| Formula | Symmetry | Case | Method | Remark | Result | experimental value |
|---|---|---|---|---|---|---|
| Cs2TiWCl6 | P-3m1 | - | PBE | - | volume 28.2 Å³/atom | - |
| Hf2ZrGeO8 | P2/m | - | r2SCAN | doubtful: it includes the strain energy of another functional's geometry | energy of formation -3.30 eV/atom | - |
| CuPt-ordered Ga2PAs | R3m | +1.5% uniaxial strain along [11-20] | PBEsol | - | volume 22.0 Å³/atom | - |
| TaNbC2 | P-6 | +1.6% biaxial strain in the (0001) plane | PET-OMat-S (machine-learned potential) | - | energy relative to the unstrained cell 9.894 meV/atom; mean in-plane stress, positive in tension 7.819 GPa | - |
| In6PAs5 | P3m1 | - | PET-OMAD-S (machine-learned potential) | - | volume 27.8 Å³/atom | - |
| ordered AlAs0.5Sb0.5 | P-4m2 | +2% uniaxial strain along [110] | PBE | without LO-TO splitting | top optical phonon 346 cm-1 | - |
| rock-salt InN | Fm-3m | - | PBE | - | bulk modulus 159 GPa | bulk modulus = 163 GPa (rock-salt, high-pressure phase, zero-pressure value, energy-dispersive XRD) |
| orthorhombic V2O5 | Pmmn | - | PBEsol | - | volume 12.5 Å³/atom | volume = 12.91 Å³/atom (diffraction) |
| MnTiO3 | R3c | - | r2SCAN | - | volume 10.7 Å³/atom | MnTiO3 (R-3): volume = 10.89 Å³/atom (diffraction) |
| thortveitite-type In2Ge2O7 | C2/m | -2% uniaxial strain along [010] | TPSS | - | mean electron mass 0.24 m_e | - |
| ZrTiO4 | R-3m | at 3 GPa | PBEsol | - | volume 9.9 Å³/atom | - |
| NbAu | P4/nmm | - | PBEsol | - | volume 17.4 Å³/atom | - |